compound, symmetry, method, volume [Å³ per atom], observed
GaGe2Si15Te2, "P-3m1, No. 164", r²SCAN+D4, 21.8, -
HgTiO3, R3c, HSE06 hybrid DFT, 11.5, -
BCeRh3, "Pm-3m, No. 221", r2SCAN meta-GGA, 14.9, volume 14.56 Å³/atom (diffraction)
As2Se6Zn3, "I-43m, No. 217", r²SCAN+rVV10, 26.5, -
AlO3Sc, "Pna2_1, No. 33", r2SCAN meta-GGA, 10.7, AlO3Sc (Pnma): volume 9.30 Å³/atom (diffraction)
F20MgMo3, "P2_1/c, No. 14", r²SCAN+U+rVV10, 13.6, -
CsI3Mg, "P6_3/mmc, No. 194", r²SCAN+rVV10, 40.1, -
LiLuY2Al2Hf2O12, I-42d, HSEsol, 11.6, -
HfTi2N3, Cmcm, r2SCAN meta-GGA, 10.3, -
KNaPbPt2Ir4B7N7Te12, P3, r²SCAN+rVV10, 21.6, -
BaMnO5Y2, "Pnma, No. 62", r²SCAN+U, 14.2, -
Zr5C3S2, R-3m, r2SCAN meta-GGA, 15.0, -